As measured, LiHS (Ama2) has a volume of 15.90 Å³/atom (diffraction).
Task: estimate the r²SCAN result for LiHS [Pnma, orthorhombic].
Answer: cell volume per atom 15.7 Å^3/atom

Task: estimate the GGA-PBEsol result for PaOs2B2 [Fddd].
Answer: cell volume per atom 14.3 Å^3/atom